Calculated properties

Within HSE06+D3, CuInTe2 (I-42d) is found to have a Debye temperature of 204 K. Experimentally, CuInTe2 (I-42d) has a Debye temperature of 195 K (chalcopyrite, calorimetric, 0 K value, low-temperature specific heat).
hexagonal La2O3 was studied in RPBE, where its formation energy equals -3.24 eV/atom. In the lab, La2O3 (P-3m1) shows a formation enthalpy of -428.7 kcal/mol (hexagonal, 298.15 K).
Within BEEF-vdW, zinc blende HgTe (remark: without LO-TO splitting) is found to have a highest phonon wavenumber at q = 0 (without LO–TO splitting) of 90 cm^-1. In experiments on HgTe (zinc blende, F-43m), the highest zone-centre phonon is 116 cm⁻¹ (film, 1.5 K, resonant Raman scattering).
Within HSEsol, Reuss's bound, as under hydrostatic pressure, BaV2O6·H2O (P2_12_12_1) is found to have a bulk modulus B of 33 GPa.
Within r²SCAN+D3, Cr3C2 (Pnma) is found to have a volume per atom of 8.8 Å3/atom. Measurements on it find a volume of 8.98 Å³/atom (diffraction).
Within HSE, CsTmZnTe3 (Cmcm) (remark: 4f levels left out) is found to have a calculated electronic band gap of 2.16 eV.
Within HSEsol, LiMgVO4 (Cmcm) is found to have an ion-clamped dielectric constant of 3.30.
Within r²SCAN+rVV10, BaSn2S5 (Pccn) is found to have an a-axis length of 6.673 angstrom, a cell length b of 10.693 angstrom and a c of 11.352 angstrom. Experimentally, BaSn2S5 (Pccn) has a = 6.674, b = 10.607, c = 11.394 Å (293 K, diffraction, on the paper's own axes).
Within r²SCAN+D4, alpha-Cd3As2 (I4_1/acd) is found to have an a-axis length of 12.668 angstrom and a c of 25.518 angstrom. Experimentally, it has a = 12.67, c = 25.48 Å (α, body-centered tetragonal, single crystal, X-ray Weissenberg photographs).
Within PET-OMATPES (a learned potential that was trained on r²SCAN), at its own relaxed structure and not DFT's, alpha-TiPd is found to have a volume per atom of 15.4 Å3/atom. In experiments on TiPd (Pm-3m), the volume is 16.08 Å³/atom (diffraction).
Within MS2, red bronze KMo3O9 (C2/m) is found to have a magnetization M of 0.00 μ_B/atom.
Within GGA-PBE, fluorite TbO2 (Fm-3m) (4f electrons in the valence) (remark: in its own antiferromagnetic order) is found to have a magnetization M of 0.00 μ_B/atom.
Within LAK, TlBiS2 (R-3m) (on the r2SCAN+rVV10 structure) is found to have a calculated electronic band gap of 1.01 eV. In experiments on it, the band gap is 0.4 eV.
Within RPBE, stannite Cu2ZnGeSe4 (I-42m) is found to have an a-axis length of 5.727 angstrom and a c of 11.453 angstrom. Experiment gives it a = 5.606 Å (reported as stannite, Cu/Zn disorder likely, X-ray diffraction).
Within r²SCAN, Rb2TeI6 (Fm-3m) is found to have an a-axis length of 11.770 angstrom.
Within GGA-PBEsol, USi3 (Pm-3m) is found to have a formation energy of -0.45 eV/atom. Measurements on it find a formation enthalpy of -31.6 kcal/mol (298 K).
Within r²SCAN, LiMgPO4 (Pnma) is found to have a volume per atom of 10.0 Å3/atom. As measured, it has a volume of 10.05 Å³/atom (diffraction).
Within r²SCAN, KTP-type KTiO(AsO4) is found to have a formation energy of -2.35 eV/atom.
Within DFT-LDA, Na2Ti2As2O (I4/mmm) is found to have a spin moment at the Ti site of 0.00 μB.
Li2WO4 (R-3) was studied in optB88-vdW, where its calculated electronic band gap equals 5.03 eV. Experimentally, it has an optical gap of 3.5 eV (indirect-transition Tauc fit, Kubelka-Munk Tauc plot).
rock salt YbTe was studied in HSE, where its frequency of the q = 0 transverse optical mode equals 103 cm^-1. In experiments on it, the zone-centre TO phonon is 98 cm⁻¹ (IR).
Within HSE06+D3, CdCl2-type NiCl2 (R-3m) (remark: D3 may have made this false) is found to have an a-axis length of 3.453 angstrom and a c of 17.058 angstrom. In the lab, it shows a = 3.47 Å.
B2 YIr was studied in LAK, where its a-axis length equals 3.475 angstrom. Experimentally, it has a = 3.4 Å.
FeBr2 (P-3m1) was studied in r²SCAN+rVV10, where its a-axis length equals 3.735 angstrom and its c equals 6.191 angstrom. As measured, it has a = 3.78 Å.
B2 TiNi (Pm-3m) was studied in PBE+D3, where its G (polycrystalline average) equals 31.0 GPa, its E (polycrystalline average) equals 87.9 GPa, its isotropic Poisson ratio ν equals 0.416, its elastic stiffness constant C11 equals 191 GPa, its elastic stiffness constant C12 equals 166 GPa and its elastic stiffness constant C13 equals 166 GPa. Experimentally, it has a Young's modulus of 83 GPa (austenite, approximate value), a Poisson's ratio of 0.33 (austenite, typical value for wire), a C11 of 180 GPa (B2) and a C12 of 150 GPa (B2). Experimentally, TiNi (phase not stated) has a shear modulus of 27 GPa (parent (austenite) phase).
tetragonal scheelite BiVO4 (on the r2SCAN structure) was studied in TASK, where its calculated electronic band gap equals 2.75 eV.
TmNi2B2C (I4/mmm) was studied in BEEF-vdW, where its formation energy equals -0.50 eV/atom.
ErPO4 (I4_1/amd) was studied in HSE, where its a-axis length equals 6.855 angstrom and its c equals 5.962 angstrom. In experiments on it, a = 6.863, c = 6.007 Å (zircon).
Within RPBE, LaPt (Cmcm) is found to have a volume per atom of 26.3 Å3/atom.
LaVI5O16 (P2_1/c) was studied in DFT-LDA, where its formation energy equals -1.25 eV/atom.
D022 TaAl3 (I4/mmm) was studied in revPBE+D3, where its a-axis length equals 3.796 angstrom and its c equals 8.415 angstrom. When TaAl3 (I4/mmm) is measured, a = 3.84 Å (tI8).
Gd4GaSbS9 (Aea2) was studied in r²SCANh, where its volume per atom equals 22.6 Å3/atom. As measured, Gd4GaSbS9 (Aea2) has a volume of 22.16 Å³/atom (293 K, diffraction).